Calculated properties

[PBEsol on r²SCAN geometries] intrinsic stacking fault (ISF) on the (111) plane of random zincblende InP₀.₇₅As₀.₂₅, segregation-free (remark: the same calculation in r2SCAN missed its lab check): γ_SF = 21.1 mJ/m²
[DFT (r2SCAN)] a-InGaZnO₄ (low density, 5.53 g/cc), O atom (bonded to 1 In, 1 Ga and 2 Zn; 2.91 Å from the defect) at an O vacancy holding one H (charge +1; as H on metal; the missing O was bonded to 1 Ga and 2 Zn; nearest metals Ga at 1.7 Å, Zn at 1.8 Å, Zn at 2.4 Å, Zn at 3.3 Å and Zn at 3.4 Å) (remark: not checked against measurements; a learned potential made the glass; without the cell's charged background, about 0.2 eV higher per unit of positive charge; with the core hole its sign may differ): initial-state oxygen 1s core-electron binding energy minus its mean value in the film without defects = 0.39 eV, initial-state O 1s core-level shift (CLS) from the same atom's binding energy in the pristine structure = -0.12 eV
[RPBE//rev-vdW-DF2] CH3C(O)CHCCH2 adsorbed on Al/Ir-terminated IrAl(110) (remark: the same calculation in rev-vdW-DF2 missed its lab check on binding energies): Gibbs adsorption energy within the harmonic approximation at 200 °C and 10 Pa = -0.04 eV, Gibbs adsorption energy within the harmonic approximation at 300 °C and 10 Pa = 0.28 eV, Gibbs adsorption energy within the harmonic approximation at 400 °C and 10 Pa = 0.59 eV
[DFT (r2SCAN)] BaAl₂Si₂ (space group I4/mmm): a = 4.144 Å, length of lattice vector c = 13.417 Å
[DD-PBE0 on HSE06 geometries] ZnO, vacancy–N complex (V_O–N_O), charge +2, spin 1/2, about Cs symmetry, nucleus: O with 4 Zn at 1.96 to 2.00 Å, 3.17 Å from the atom with the most spin, mean of 2 alike: ¹⁷O isotropic hyperfine coupling constant = -11.6 MHz, axial component of the ¹⁷O hyperfine tensor, (A∥ − A_iso)/2 = -8.52 MHz, ¹⁷O quadrupolar coupling constant C_Q = -0.89 MHz, spin-up minus spin-down electron count in the atom's Voronoi cell = 0.049 electrons
[PBE0-D3(BJ)//ωB97X-D3(BJ)] gaseous Cu(nacnac)(NH3), name: ammine(N,N'-dimethyl-2,4-pentanediiminato)copper (remark: not checked against measurements; the ion is at best metastable; a dipole-bound anion wouldn't show in this basis): AEA to a weakly bound anionic complex of fragments = -0.52 eV
[rev-vdW-DF2] monoclinic MoO₂: mean atomic volume = 11 Å³ per atom [lab value: volume 10.96 Å³/atom (diffraction)]
[r²SCAN+rVV10] SiO₂ (amorphous, densified), one Ar atom, at rest in the lowest-energy site of one cell, centered 2.43 Å from the nearest atom of the pristine glass, shortest contact Ar–O 2.75 Å (remark: the glass is a bond-switching model): q_Bader(Ar) = 0.00 e, greatest distance moved by any atom of the glass = 0.33 Å, strain energy E_strain of the host glass = 0.16 eV
[ωB97M-V//ωB97X-D3(BJ)] gas-phase reaction e + SbCl₃(OH₂) → H₂O⁺ + SbCl₃ + 2e (remark: not checked against measurements): thermodynamic threshold energy at 0 K = 12.79 eV
[DFT (r2SCAN)] N at the symmetric (202̄1)[12̄10] tilt GB in Ru (hcp), interstitial, 1.39 solute atoms/nm²: d_min(N-Ru) = 2.03 Å, Q_Bader of solute N = -1.09 e, change in grain boundary normal expansion with respect to the clean boundary = 0.07 Å
[optB86b-vdW] stack of two identically oriented SnSe₂ monolayers arranged as AbC AbC, atomic planes listed from the bottom, A/B/C for anions and a/b/c for cations (remark: not checked against measurements): frequency of the shearing vibration between rigid layers = 18.9 cm-1, interlayer breathing mode frequency in the rigid-layer approximation = 26.2 cm-1
[PBE0-D3(BJ) on r²SCAN+rVV10 geometries] hydrogenated amorphous silicon carbonitride (a-SiCN:H, 21 at.% H, Si₄₆N₃₂C₂₆H₂₈ cell), one Kr atom, in the ring of 6 Si, 3 C and 3 N atoms forming one cell's bottleneck, centered 1.18 Å from the closest atom of the undeformed glass, with a closest contact of 2.02 Å between Kr and H (remark: not checked against measurements; the glass is a bond-switching model): permeation barrier (highest point on the lowest-barrier path through the glass, relative to the free gas) = 5.50 eV, percolation barrier for diffusion through the glass, measured from the deepest site = 5.66 eV